DFT results

When VAlO3 [P63/mmc] is calculated with DFT-r2SCAN, the maximum local spin moment is 1.869 μB and the median photon energy of the optical transitions is 6.941 eV.
We ran DFT-PBEsol on CmO2 [Fm-3m] and found that its a-axis lattice constant is 5.352 Å, its ρ is 12.09 g/cm^3 and its avg. NN distance r_NN is 2.318 Å.
We ran DFT-PBEsol on Y3Hg4Al2 [C2/m] and found that its electronic density of states near the Fermi level (within about 0.2 eV) is 0.576 states/eV per atom.
When PbSiGe2 [Pmm2] ((001) plane strained biaxially by +1.5%, remaining dimensions unchanged) is calculated with DFT (LDA), the electronic density of states near the Fermi level (within about 0.2 eV) is 0.142 states/eV per atom.
When Rb2PbHfSe4 [P-1] (P-1 ordered phase) is calculated with PET-MAD-S 1.6 (machine-learned potential), the cell volume per atom is 30.3 Å³ per atom.
When LaFe2Sn [P63/mmc] is calculated with PBEsol+SOC, the magnetic moment is 0.82 μ_B/atom.
When N [Pa-3] is calculated with r2SCAN+D3(BJ), the strong-absorption onset (α = 10 μm⁻¹) is 8.915 eV, the reflectance (589 nm) is 2.860 %, the index of refraction at 589 nm is 1.407, the absorption index k at 589 nm is 0.000, the index of refraction at 193 nm is 1.539 and the absorption index k at 193 nm is 0.000. Experimentally, N2 (Pa-3) has a refractive index of 1.252 (film, at 670 nm, 19 K, two-angle laser interferometry).
We ran PET-MAD-S 1.6 (machine-learned potential) on cubic CsPbBr3 [Pm-3m] (under uniaxial strain of +1% in the [110] direction, other dimensions fixed) and found that its strain energy is 0.389 meV/atom and its tension-positive uniaxial stress is 0.303 GPa.
When Li3PO4 [I-42m] is calculated with AM05, the calculated smallest direct gap is 6.768 eV. As measured, Li3PO4 (Pnma) has an optical gap of 8.37 eV (single crystal, 78 K, optical absorption edge at K = 100 cm-1).
We ran DFT-HSE06 on WTiSi2C4 [P3m1] (P3m1 order with 10% unlike pairs) (remark: doubtful: it includes the strain energy of another functional's geometry) and found that its energy measured from that of the P3m1 ordering with an unlike-pair fraction of 20% is 12.47 meV/atom.
We ran DFT-r2SCAN on Li3AsO4 [P-43n] (+3% biaxial strain in the (001) plane, other dimensions held) and found that its calculated smallest direct gap is 4.618 eV.
We ran DFT (LDA) on W2V2SSe7 [P3m1] (remark: doubtful: it includes the strain energy of another functional's geometry) and found that its formation energy is -0.71 eV atom⁻¹.
We ran DFT-r2SCAN on PbInAsSe [R3m] (on the lattice of CdInAsSe) and found that its electronic density of states near the Fermi level (within about 0.2 eV) is 0.151 states/eV per atom and its mean Fermi speed is 3.580 10⁵ m/s.
When Sr3Cu2Zn2Sb4 [P-3m1] is calculated with DFT-HSE06, the calculated energy gap is 0.00 eV.
When Co2CrGaO6 [R3] ((0001) biaxial strain, ε = -0.8%) is calculated with DFT-PBEsol, the strong-absorption onset (α = 10 μm⁻¹) is 0.651 eV, the reflectance (589 nm) is 41.31 %, the index of refraction at 589 nm is 2.151, the absorption index k at 589 nm is 2.175, the index of refraction at 193 nm is 1.770 and the absorption index k at 193 nm is 1.379.
When SrCaLa2CoTe2O12 [R3] is calculated with DFT-PBEsol, the maximum local spin moment is 2.493 μB.
We ran PBEsol+SOC on VH4 [C2/c] (at the lattice parameters of SnH4) and found that its electronic density of states near the Fermi level (within about 0.2 eV) is 0.979 states/eV per atom, its maximum local spin moment is 1.052 μB and its magnitude of the largest atomic orbital magnetic moment is 0.021 μB.
When Zr6NO [R-3] is calculated with DFT-PBEsol, the ρ is 6.827 g/cm^3, the avg. NN distance r_NN is 2.234 Å, the a-axis lattice constant is 5.597 Å, the cell parameter along the c axis is 15.53 Å and the Zr-site bond length averaged over the 2 nearest neighbours is 2.245 Å.
We ran r2SCAN+rVV10 on Ru3Pt [Imm2] (on the lattice of Ru3Ni) and found that its electronic density of states near the Fermi level (within about 0.2 eV) is 0.912 states/eV per atom and its mean Fermi speed is 4.491 10⁵ m/s.
When MoCo [R-3m] is calculated with DFT-HSE06 (remark: not the ground state; doubtful: it includes the strain energy of another functional's geometry), the formation energy is 0.26 eV atom⁻¹.
We ran PBEsol+DMFT on YReFe4 [F-43m] and found that its largest persistent d-electron local moment in the paramagnet is 1.450 μB, its largest instantaneous d-shell magnetic moment is 2.257 μB and its quasi-particle mass in units of the bare band mass is 2.953.
When Co2TiSi2 [I4/mmm] is calculated with DFT-PBEsol (remark: without LO-TO splitting), the highest-frequency Γ mode without LO–TO splitting is 563 1/cm.
When BaPb4Se5 [Immm] is calculated with PET-MAD-S 1.6 (machine-learned potential), the formation energy is -1.02 eV atom⁻¹.
We ran HSE06+D3(BJ) on AsOF [Pnma] and found that its calculated energy gap is 5.40 eV.